First-principles data

## monoclinic Mn6AuAs7O24 [P21/m]
r2SCAN+U results
site magnetic moment (max.): 4.24 Bohr magnetons
net magnetization: 0.00 T
energy by which FM order is favored over the best competing order: -6 meV per magnetic atom

## (11-20)-oriented rhombohedral Zr3Ru4In surface [R-3m]
r2SCAN results
remark: on (11−20), next to Ru and Zr
dissociative chemisorption energy of H2O with fragments on neighbouring sites at the r²SCAN level: -1.84 eV

## orthorhombic lutetium orthoaluminate [Pnma]
r2SCAN results
elongation of the equilibrium morphology: 1.05
flatness of the equilibrium crystal shape: 1.06
weighted surface energy of the Wulff shape: 1.774 J m-2
E_f of a 5 nm nanoparticle: -3.465 eV/atom

## (010)-oriented orthorhombic Ti3VC4 surface [Cmmm]
r2SCAN results
specific surface energy: 1.63 J m-2

## (110)-oriented inverse perovskite Sr3SnO surface
r2SCAN results
specific surface energy: 0.73 J m-2

## monoclinic Y2Si4CN6 [P21/c]
r2SCAN results
bulk modulus: 180 GPa

## cubic Zr7TaPd16Ga8 [Fm-3m]
r2SCAN results
ΔEf: -0.70 eV/atom

## tetragonal yttrium oxide fluoride [P4/nmm]
r2SCAN+rVV10 results
volume: 13.2 A^3/atom
experiment: YOF (R-3m): volume = 13.10 Å³/atom (diffraction)

## Pt3Be2 [P-3m1], (21-32) surface
r2SCAN results
specific surface energy: 2.32 J m-2

## orthorhombic magnesium metaborate [Pbcn]
r2SCAN results
weighted surface energy of the Wulff shape: 0.62 J m-2
flatness of the equilibrium crystal shape: 1.512
elongation of the equilibrium morphology: 1.28
sphericity of the equilibrium crystal shape: 0.76
E_f of a 5 nm nanoparticle: -2.632 eV/atom

## tetragonal Sr4Ca11CuO16 [I4/mmm]
r2SCAN0 results
theoretical band gap: 4.56 eV

## orthorhombic BiMg2O2(AsO4) [Cmcm]
r2SCAN results
ΔEf: -2.08 eV/atom

## tetragonal CuPN2 [I-42d]
r2SCAN results
ΔEf: -0.27 eV/atom

## (10-10)-oriented hexagonal Th2ReAl3 surface [P63/mmc]
r2SCAN+rVV10 results
workfunction: 3.15 eV

## TaNbS4 [Pm]
optB86b-vdW results
volume: 19.4 A^3/atom

## trigonal MgMnTe2 [P-3m1]
HSEsol results
net spin moment: 0.00 μB/atom

## FePd7 [Fm-3m]
r2SCAN results
theoretical band gap: 0.00 eV

## Hf5NbN6 [C2/m], (131) surface
r2SCAN results
specific surface energy: 1.59 J m-2

## melilite-type Ba2ZnGe2O7
r2SCAN+rVV10 results
shear modulus: 36 GPa
Young's modulus: 95 GPa

## (101)-oriented orthorhombic thorium diarsenide surface [Pnma]
r2SCAN results
specific surface energy: 1.09 J m-2

## Ruddlesden-Popper distrontium titanate
HSE06 results
net spin moment: 0.00 μB/atom

## tetragonal Zn2GeTe4 [I-42m]
r2SCAN+rVV10 results
volume: 30.2 A^3/atom

## Li2BaAu3 [Cmcm], (110) surface
r2SCAN+rVV10 results
workfunction: 3.05 eV

## hexagonal Zr2Se [P63/mmc]
r2SCAN+rVV10 results
mass per unit volume: 6.66 g/cc
decomposition energy (negative if stable): 54 meV per atom
energy of cohesion: 5.92 eV/atom
total DOS at the Fermi energy: 0.46 per eV per atom

## tetragonal ordered Hg0.5Zn0.5Se [P-4m2]
G0W0 with spin-orbit coupling results
theoretical band gap: 0.83 eV

## La2AlS [Cmcm]
r2SCAN results
net spin moment: 0.00 μB/atom

## Co2PdS4 [Fd-3m]
r2SCAN results
ΔEf: -0.47 eV/atom

## orthorhombic ScGa2 [Imma]
r2SCAN+rVV10 results
elongation of the equilibrium morphology: 1.04
flatness of the equilibrium crystal shape: 1.12
area fraction of the dominant facet family in the Wulff shape: 38 %
weighted surface energy of the Wulff shape: 1.348 J m-2
E_f of a 5 nm nanoparticle: -0.457 eV/atom
sphericity of the equilibrium crystal shape: 0.95

## (131)-oriented orthorhombic ZrIr surface [Cmcm]
the study of adsorption in BEEF-vdW (on RPBE's structures) results
BEEF-vdW error estimate for E_ads(H): 0.09 eV

## hexagonal ZrPtAl [P-62m]
r2SCAN+rVV10 results
volume: 17.6 A^3/atom

## (11-20)-oriented trigonal SrAlSiH surface [P3m1]
r2SCAN+rVV10 results
ionisation energy: 4.16 eV

## orthorhombic CaSnN2 [Pna21]
r2SCAN+rVV10 results
shear modulus: 34 GPa
Young's modulus: 92 GPa